lacunar spinel GaNb4S8: calculated and measured properties

Volume. Calculations give 19.63 Å³/atom with DFT-PBE, 19.02 Å³/atom with TM, 19.42 Å³/atom with DFT-r2SCAN, 18.91 Å³/atom with vdW-DF-cx, 18.37 Å³/atom with revPBE+D3, 19.13 Å³/atom with PBE0, 18.32 Å³/atom with DFT (LDA), 19.15 Å³/atom with optB86b-vdW, 18.62 Å³/atom with HSEsol, 20.88 Å³/atom with BLYP, 19.15 Å³/atom with DFT-HSE06, 20.17 Å³/atom with B3LYP, 18.74 Å³/atom with DFT-PBEsol and 19.28 Å³/atom with r2SCANh. Experiment gives 19.15 Å³/atom (50 K, diffraction).

Band gap. Calculations give 0.00 eV with DFT-PBEsol, 0.00 eV with DFT-HSE06, 0.00 eV with PBE0, 0.00 eV with MS2, 0.00 eV with DFT-PBE, 0.00 eV with r2SCANh, 0.00 eV with revPBE+D3, 0.00 eV with DFT-r2SCAN, 0.00 eV with r2SCAN+D3, 0.00 eV with DFT (LDA), 0.00 eV with HSE06+D3, 0.00 eV with WC, 0.00 eV with r2SCAN with its own U and V, on the r2SCAN structure and 0.00 eV with r2SCAN+DMFT at 600 K with a fixed double counting, paramagnetic, on the r2SCAN structure. Experiment gives 0.13 eV (cubic lacunar spinel, single crystal, 300 K, infrared reflectivity).

Lattice constant a. Calculations give 9.943 Å with vdW-DF-cx, 9.997 Å with revTPSS, 10.32 Å with vdW-DF2, 9.986 Å with DFT-HSE06, 9.995 Å with r2SCAN+D4, 9.918 Å with DFT-PBEsol, 10.07 Å with DFT-PBE, 10.03 Å with DFT-r2SCAN, 9.84 Å with DFT (LDA), 9.849 Å with revPBE+D3, 10.1 Å with BEEF-vdW, 9.923 Å with PBE+D3, 9.982 Å with PBE0 and 10.01 Å with MS2. In the lab it is 10.02 Å (X-ray diffraction), 9.987 Å (50 K, diffraction) and 9.985 Å (293 K, diffraction).